Simulation summary

* LiNbO3-type magnesium metatitanate, (10-10) in-plane biaxial strain of -1%: HSE06 V/N 10 A^3/atom; vs observed: unstrained MgTiO3 (R-3): volume 10.25 Å³/atom (diffraction)
* Hf5Pt3 [P-4m2], +2% uniaxial strain along [001]: r²SCAN a 5.278 Å, c lattice constant 5.383 Å, D_calc 16.36 g cm⁻³, average nearest-neighbor distance 2.709 Å, minimum distance from Hf to its nearest neighbors 2.628 Å, maximum first-shell bond length around hafnium 3.400 Å
* hexagonal CrRh2 [#194], (11-20) in-plane biaxial strain of -1%: PBEsol+DMFT largest long-lived d-shell local moment in the paramagnetic state 0.291 μ_B, maximum instantaneous local moment of a d shell 2.080 μ_B, quasiparticle mass enhancement factor m*/mb 1.266
* orthorhombic ordered Mg0.2Cd0.8S [#44]: PBEsol V/N 24 A^3/atom
* orthorhombic dinitrogen monoxide (N2O) [#62], external pressure of 1 GPa: PBEsol+D3(BJ) V/N 14 A^3/atom
* MgCdInBi [Pmmm]: HSE06 V/N 26 A^3/atom
* trigonal ordered In0.5Al1.5NP [#156]: HSE06 V/N 16 A^3/atom
* tetragonal PtRuSc2 [#123]: PBEsol+DMFT largest long-lived d-shell local moment in the paramagnetic state 0.049 μ_B, maximum instantaneous local moment of a d shell 1.419 μ_B, quasiparticle mass enhancement factor m*/mb 1.013
* tetragonal Au3Zn [#123]: HSE06 V/N 17 A^3/atom; vs observed: Au3Zn (Cmce): volume 16.26 Å³/atom (diffraction)
* orthorhombic Ir3Ru [#47]: LDA V/N 14 A^3/atom
* SrRu2Si2 [I4/mmm]: LDA V/N 17 A^3/atom
* tetragonal BiOSe [#139], +1% uniaxial deformation along [001]: HSE06 computed band gap 1.2 eV
* cadmoselite (cadmium selenide), (10-10) in-plane biaxial strain of +2%: PBEsol wavenumber of the lowest-lying optical phonon at the Brillouin zone centre (negative if imaginary) 34.88 1/cm
* orthorhombic ordered GaP0.8Sb0.2 [#44]: PBEsol ΔEf -0.3 eV/atom
* Sn3Ge7 [R3m]: HSE06 V/N 27 A^3/atom
* orthorhombic AuLuOSe [#67]: r²SCAN CBM effective mass 0.84 m_0